First-principles data

GGA-PBEsol gives Sb substituting for P in Ag3PS4 [Pmn21] (1 in 4) a substitution energy of 0.9 eV.
GGA-PBEsol predicts that the (110) surface of Ag7Cu3 [P4/mmm] (8.1 Å film) has a DOS within ~0.2 eV of E$_{F}$ of 0.304 states/eV per atom.
PET-OMat-S (machine-learned potential) gives Cu$_{8}$Y$_{3}$PrP$_{8}$ [#107] a polycrystalline shear wave velocity of 2.345 km s⁻¹ and a Debye temperature from elastic constants of 312.2 K.
GGA-PBEsol gives AlNb$_{4}$C$_{2}$P(11$\bar{2}$0) surface [#187] (4.8-Å-thick slab) a DOS within ~0.2 eV of E$_{F}$ of 0.630 states/eV per atom.
r²SCAN predicts that a vanadium atom occupying a Mo lattice site (14-fold site) in Mo$_{3}$Ta$_{2}$ [#139] (1 in every 15 substituted) has a substitution energy of 0.2 eV.
HSE gives P substituting for Mo in MoO3-II [P21/m] (1 in 8) a calculated maximum gap around the Fermi energy of 2.327 eV, a calculated HOMO-LUMO gap of 2.327 eV, a total spin moment per cell of 1 Bohr magnetons and a largest local spin magnetic moment μ$_{spin}$ of 0.653 Bohr magnetons. Experimentally, undoped MoO3 (Pnma) has a band gap of 2.8 eV (powder, diffuse reflectance).
HSE12s+SOC predicts that WTaGe$_{2}$Si$_{2}$(110) surface [#123] (9.3-Å-thick slab) has a calculated E$_{g}$ of 0.0 eV.
HSE gives Cu$_{8}$Fe(100) surface [#139] (7.6-Å-thick slab) (remark: not the ground state) a DOS within ~0.2 eV of E$_{F}$ of 0.343 states/eV per atom and a largest local spin magnetic moment μ$_{spin}$ of 3.471 Bohr magnetons.
GGA-PBEsol predicts that B$_{8}$C$_{4}$SeS$_{3}$ [#5] has a highest phonon frequency at q = 0 for the cell used in the calculation of 1021 1/cm, a median photon energy of the optical transitions of 6.966 eV and an energy of mixing ΔE$_{mix}$ (reference states: B$_{2}$CS and B$_{2}$CSe, both in space group I$\bar{4}$2d) of 11.54 meV/atom.
GGA-PBEsol gives a neutral F interstitial in Mg3CdZn2O6 [C222] (24-atom cell) a total spin moment per cell of 0.992 Bohr magnetons and a largest local spin magnetic moment μ$_{spin}$ of 0.151 Bohr magnetons.
DFT-LDA predicts that a N atom occupying a C lattice site (next to 3 Nb and 1 Si) in Nb$_{2}$TaSiC$_{4}$ [#156] (1 in every 16 substituted) (remark: doubtful: it includes the strain energy of another functional's geometry) has a substitution energy of -2.5 eV.
RS-DDH gives HPbOI [#62] a calculated maximum gap around the Fermi energy of 4.018 eV and a calculated HOMO-LUMO gap of 4.018 eV.
AM05 predicts that a Fe atom occupying a Co lattice site in Co$_{2}$RhHf$_{3}$ [#123] (1 in every 8 substituted) (remark: doubtful) has a total spin moment per cell of 3.457 Bohr magnetons and a largest local spin magnetic moment μ$_{spin}$ of 0.748 Bohr magnetons.
GGA-PBEsol gives SnGe2Si4C3 [Cm] a cell volume per atom of 15 A^3/atom.
AM05 gives As substituting for V in YVO4 [I41/amd] (1 in 8) a calculated maximum gap around the Fermi energy of 3.042 eV and a calculated HOMO-LUMO gap of 3.042 eV. Measurements on undoped YVO4 (I41/amd) find a band gap of 3.8 eV.
HSE predicts that a Ti atom occupying a Sb lattice site in Ag$_{5}$SbS$_{4}$ [#36] (1 in every 4 substituted) has a calculated maximum gap around the Fermi energy of 1.488 eV, a calculated HOMO-LUMO gap of 1.488 eV, a total spin moment per cell of 1 Bohr magnetons and a largest local spin magnetic moment μ$_{spin}$ of 0.698 Bohr magnetons. In experiments on undoped Ag5SbS4 (stephanite, Cmc21), the band gap is 1.62 eV (powder, diffuse reflectance spectroscopy).